First-principles data

InBi2Te4 (R-3m) by r2SCAN+D3(BJ) -> average DOS within approximately ±0.2 eV of the Fermi level 0.463 states/eV per atom
MoNiB2 (Pnma) by r2SCAN-L -> average DOS within approximately ±0.4 eV of the Fermi level 0.289 states/eV per atom
MnPt2Sn4 (R-3m, no. 166), (10-11) facet, 11.1-Å-thick slab by DFT (LDA) -> calculated band gap E_g 0.00 eV
Ti4CoAg3 (P4/mmm, no. 123) by DFT-PBEsol (remark: doubtful: it relaxed to a cell whose proportions differ from the given one's by over 8%) -> atomic volume 15.4 Å³ per atom
Y2PdSe (R-3m), (11-20) surface, 3.9 Å film by SevenNet-l3i5 (machine-learned potential) -> surface energy per unit area 0.71 J/m2
BaIr2 (P4_332, no. 212) by DFT-r2SCAN -> cell length a 6.744 Å
ZrAgSn2 (P4/mmm) by r2SCAN+rVV10 -> atomic volume 21.1 Å³ per atom
ZrNbMo (Imma, no. 74) by DFT-PBEsol -> average DOS within approximately ±0.4 eV of the Fermi level 1.038 states/eV per atom
L10 AuCu (P4/mmm), Cr substituting for Au, 1 in 16 by DFT-HSE06 -> average DOS within approximately ±0.4 eV of the Fermi level 0.222 states/eV per atom, spin polarization near the Fermi level -4.32 %, maximum site-projected spin moment 3.926 μ_B
MgCrO3 (R-3, no. 148), (10-11) facet, 8.2-Å-thick slab by DFT-HSE06 -> EA 4.09 eV
HfMoO4 (I41/amd), (110) surface, 3.5 Å film by r2SCAN+D3(BJ)-ATM -> net magnetization 0.33 μB/atom
Pd3Cu (P63/mmc), (0001) surface, 6.7 Å film by DFT-HSE06 (remark: doubtful) -> average DOS within approximately ±0.2 eV of the Fermi level 0.562 states/eV per atom
MnRhCoZn (F-43m), (110) surface, 4.1 Å film by DFT-PBEsol -> avg. NN distance r_NN 2.473 Å, film thickness t from the outermost nuclear positions 2.652 Å, smallest interatomic separation 2.433 Å
TaMoGe2Si2 (Amm2, no. 38) by DFT-HSE06 -> atomic volume 14.6 Å³ per atom
Ti4InSnC2 (P-6m2, no. 187) by DFT-r2SCAN -> cell length a 3.148 Å, cell parameter along the c axis 13.94 Å
Au2Ag8Zn (C2/m, no. 12) by DFT-PBEsol -> bulk modulus B_0 127 GPa
stibnite Sb2S3, two-dimensional (2D) nanosheet, layer number N = 1 by HSE06@PBE -> calculated band gap E_g 1.96 eV [observed: bulk Sb2S3 (Pnma): band gap = 1.78 eV (298 K, direct)]
Ti5C2N3 (Immm, no. 71) by PET-MAD-S 1.6 (machine-learned potential) -> VRH shear modulus G 169.1 GPa, isotropic Young's modulus in the Voigt–Reuss–Hill (VRH) scheme 416.5 GPa, Poisson's ratio ν_H in the Hill approximation 0.231, v_L (polycrystal) 9.682 km s⁻¹, polycrystalline shear wave velocity 5.724 km s⁻¹, Θ_D (elastic) 881.5 K [observed: Ti5C2N3 (alloy, Fm-3m): Young's modulus = 459 GPa (298 K, sound velocity), Poisson's ratio = 0.212 (298 K, sound velocity); TiC0.40N0.60 (alloy, Fm-3m): shear modulus = 199 GPa (296 K, surface Brillouin scattering)]
MgCN2 (I-42d, no. 122) by DFT-r2SCAN -> atomic volume 13.7 Å³ per atom
PdAuBi6 (R-3, no. 148), (11-20) facet, 10.5-Å-thick slab by DFT (LDA) -> workfunction 4.29 eV
IrRh2Al3 (P4/mmm, no. 123), (1 0 1) facet, 11.3-Å-thick slab by DFT-PBEsol -> calculated band gap E_g 0.00 eV
Sc3NiCu2 (Cmmm), neutral Sc-on-Ni antisite, 24-atom cell, from the pure elements by r2SCAN+rVV10 -> E_form 2.17 eV
Ti2CSi MAX phase, neutral antisite C on the Si sublattice (CSi), 32-atom simulation cell by DFT-r2SCAN -> mean radial shift ⟨Δr⟩ of the defect's first neighbours (negative if inward) -0.001 Å, largest host-atom relaxation distance 0.102 Å
Nb2Co3Ir3 (Fmmm, no. 69) by BEEF-vdW -> atomic volume 13.8 Å³ per atom